compound  space group  case  functional  remark  result  observed
C4H20B4Cl2N2O6  P-1  -  r2SCAN+D4  -  calculated minimum direct band gap 4.366 eV  -
CH$_8$N$_4$O$_4$Se  P$\bar{1}$  with the lattice vectors of CH$_8$N$_4$O$_4$S  r2SCAN+D4  -  calculated minimum direct band gap 4.934 eV  -
CaSnO$_3$  R$\bar{3}$  under +0.75% shear between [0001] and [1$\bar{1}$00]  DD-r2SCANH  -  calculated minimum direct band gap 6.327 eV  -
SnS$_2$  P4$_2$/nmc  -  DFT (LDA)  -  calculated minimum direct band gap 0.674 eV  SnS2 (CdI2 type (C6), P-3m1): smallest direct gap = 2.88 eV (direct transition, optical absorption)
Ru$_2$SiGe  P2$_1$  with the lattice vectors of Fe$_2$SiGe  QSGW  doubtful  calculated minimum direct band gap 0.581 eV  unstrained RuSi0.5Ge0.5 (alloy, P213): band gap = 0.2 eV (electrical transport)
Mg2AgAlTe4  I-42m  -0.5% biaxial strain in the (100) plane  evGW@r2SCAN  -  calculated minimum direct band gap 3.304 eV  -
LiNbRuPb  F$\bar{4}$3m  -  hybrid DFT (HSE06)  -  calculated minimum direct band gap 1.663 eV; hole effective mass (harmonic mean over directions) 0.547 m_0  -
Rb3KZn2Pb2  Pm  -  hybrid DFT (HSE06)  -  calculated minimum direct band gap 0.721 eV  -